First-principles data

r²SCAN gives CsRbZrF6 (F-43m) a V/N of 21 Å³/atom.
r²SCAN gives Cu2ZnGa2S5 (C222) a V/N of 19 Å³/atom.
r²SCAN predicts that CuGe4P3 (Amm2) has a V/N of 20 Å³/atom.
r2SCAN+rVV10 predicts that Cs2In2Br5Cl (I4mm) has a V/N of 36 Å³/atom.
GGA-PBE gives lutetium orthoniobate (LuNbO4) (P2/c) a V/N of 12 Å³/atom.
r²SCAN predicts that aluminium antimonate (AlSbO4) (Pnc2) has a V/N of 10 Å³/atom.
GGA-PBE gives rocksalt cadmium monosulfide a V/N of 21 Å³/atom. Measurements on CdS (F-43m) find a volume of 24.81 Å³/atom (diffraction).
HSE predicts that matlockite-type lead bromide fluoride has a V/N of 23 Å³/atom. In the lab, PbBrF (P4/nmm) shows a volume of 22.10 Å³/atom (diffraction).
r²SCAN gives LiNi2F5 (I4_1/amd) a V/N of 12 Å³/atom.
r²SCAN gives caesium hydride (CsH) (I4/m) a V/N of 39 Å³/atom. When CsH (Fm-3m) is measured, the volume is 32.40 Å³/atom (diffraction).
r2SCAN+rVV10 gives CaBiBr2 (P-3m1) a V/N of 34 Å³/atom.
r2SCAN+rVV10 gives copper dichloride (CuCl2) (Pnnm) a V/N of 21 Å³/atom. When CuCl2 (C2/m) is measured, the volume is 21.92 Å³/atom (diffraction).
GGA-PBE gives ceria (ceric oxide) (ISPIN = 1) a V/N of 14 Å³/atom. As measured, CeO2 (Fm-3m) has a volume of 13.20 Å³/atom (diffraction).
GGA-PBE gives Fe2SiO4F2 (C2) a V/N of 18 Å³/atom.
r²SCAN gives MgV2H6 (R-3m) a V/N of 7 Å³/atom.
r2SCAN+D4 gives ZrGeTe3 (Pnma) a V/N of 32 Å³/atom.
GGA-PBE gives ZrW4C5 (P63/mmc) a V/N of 11 Å³/atom.
r²SCAN gives Pt3Ga (P6_3/m) a V/N of 15 Å³/atom. In experiments on Pt3Ga (P4/mbm), the volume is 14.76 Å³/atom (diffraction).
optB86b-vdW gives Cd(NH3)(NH2)I (Cm) a V/N of 14 Å³/atom.
r2SCAN+D4 predicts that BPH3F5 (P1) has a V/N of 11 Å³/atom.
r2SCAN+U+rVV10 predicts that Mn2BrCl3 (P2_1) has a V/N of 23 Å³/atom.
r²SCAN predicts that Rb2MnCl5 (P4/mmm) has a V/N of 31 Å³/atom.
r2SCAN+rVV10 gives K2LiVS4 (Fddd) a V/N of 25 Å³/atom.
r²SCAN predicts that cadmium tin diphosphide chalcopyrite has a V/N of 26 Å³/atom.
r2SCAN+D4 predicts that GeNBr (Pca2_1) has a V/N of 21 Å³/atom.
rev-vdW-DF2 gives mercury dibromide (HgBr2) (Cmc2_1) a V/N of 32 Å³/atom. Experiment gives HgBr2 (Cmc21) a volume of 32.73 Å³/atom (diffraction).
r²SCAN gives Na2AsF5 (P-1) a V/N of 15 Å³/atom.
r2SCAN+rVV10 predicts that PrI2Br (Cmcm) has a V/N of 36 Å³/atom.
r2SCANh gives Ca2SiS4 (Pnma) a V/N of 25 Å³/atom.
r²SCAN gives PbVWO6 (P4mm) a V/N of 14 Å³/atom.
r²SCAN predicts that thorium oxide selenide (ThOSe) (P4/nmm) has a V/N of 19 Å³/atom. Experimentally, it has a volume of 19.10 Å³/atom (diffraction).
GGA-PBE predicts that HfTiMo (Cmcm) has a V/N of 18 Å³/atom.